DFT results

rhombohedral ZnIrAs2 (zinc iridium arsenide) (R3m) by MACE-MPA-0 (machine-learned potential) → bulk elastic modulus 55 GPa
orthorhombic GaB2N3 (Imm2) by DFT-PBEsol → bulk elastic modulus 300 GPa
cubic Ba (Im-3m) by r²SCAN+D4 → bulk elastic modulus 9 GPa; vs measured: bulk modulus = 9.3 GPa (quoted experiment)
tetragonal ZnSnSSe (P4/mmm) by PET-MAD-S 1.6 (machine-learned potential) → bulk elastic modulus 64 GPa
InGa2As3 (P3m1) by DFT (LDA) → bulk elastic modulus 67 GPa
monoclinic ordered Ga0.875Al0.125P0.75Sb0.25 (Pm) by MACE-MPA-0 (machine-learned potential) → bulk elastic modulus 69 GPa
TiHfC2 (P4/mmm) by MACE-MPA-0 (machine-learned potential) → bulk elastic modulus 245 GPa
trigonal Se (P3121) by PET-MAD-S 1.6 (machine-learned potential) → bulk elastic modulus 8 GPa; vs measured: bulk modulus = 7.9 GPa (hexagonal, piston displacement)
La2CdPb (Amm2) by PET-OMAD-S (machine-learned potential) → bulk elastic modulus 45 GPa
trigonal Co3Cu4Ti intermetallic (P3m1) by SevenNet-0 (machine-learned potential) → bulk elastic modulus 124 GPa
tetragonal Ru3Ga intermetallic (I4/mmm) by PET-OMat-S (machine-learned potential) → bulk elastic modulus 235 GPa
CoPtNi2Si4 (Pm) by PET-OMat-S (machine-learned potential) → bulk elastic modulus 174 GPa
rhombohedral ordered YSc0.5In0.5N2 (R3m) by PET-OMat-S+D3(BJ) (machine-learned potential) → bulk elastic modulus 169 GPa
hexagonal ordered Sn0.5Ge0.5 (P63/mmc) by DFT-PBE → bulk elastic modulus 48 GPa
rock-salt CrN (Fm-3m) by DFT-PBEsol (remark: not the ground state) → bulk elastic modulus 202 GPa; vs measured: bulk modulus = 257 GPa (powder, 300 K, synchrotron X-ray diffraction in a large-volume press)
wurtzite HgTe by DFT-PBEsol → bulk elastic modulus 42 GPa; vs measured: HgTe (zincblende, F-43m): bulk modulus = 43 GPa